Compound & Space group & System & Theory & Remark & Calculated E_gap [eV] & observed \\
\hline
In₂Ga₃AlP₆ & Pmm2, No. 25 & - & optB88-vdW & - & 1.13 & - \\
Cu₂CoGeSe₄ & I4̄2m, No. 121 & - & HSE12 & - & 1.38 & - \\
PtMn & P4/mmm, No. 123 & +1.6% uniaxial strain along [001] & PBEsol+DMFT & - & 0.00 & unstrained PtMn (P4/mmm): band gap 0 eV (metallic, no gap) \\
GaAl₂P₃ & Imm2, No. 44 & at 4 GPa & PBE0 & - & 2.85 & - \\
CuZrSe₂ & P3̄m1, No. 164 & - & r2SCAN+D3(BJ) & - & 0.00 & - \\
Cd₃BeS₂Te₂ & P3m1, No. 156 & at 6 GPa & r2SCAN0 & - & 1.92 & - \\
B2 ruthenium monoaluminide & - & +1.5% biaxial strain in the (110) plane, other dimensions held & DFT-LDA & - & 0.00 & unstrained RuAl (Pm-3m): band gap 0 eV (metallic, no gap) \\
Ca₂Sn₃O₈ & C2/m, No. 12 & -2% uniaxial strain along [010] & HSE06 hybrid DFT & - & 4.40 & - \\
gallium orthoniobate & P2₁2₁2, No. 18 & on the lattice of AlNbO4 & GW (G0W0@r2SCAN) & - & 3.62 & - \\
NbGaF₆ & P312, No. 149 & +0.8% biaxial strain in the (0001) plane & HSE06 hybrid DFT & - & 4.18 & - \\
hafnium disulphide & R3̄m, No. 166 & -0.5% uniaxial strain along [0001] & evGW0@PBEsol & doubtful: the step to a band edge, which was taken from another method's bands, may not hold here & 2.01 & unstrained HfS2 (hexagonal): band gap 2.0 eV (indirect) \\
Li2CdGeBr6 & R3 & on the lattice of Li2CdSnBr6 & HISS & - & 3.70 & - \\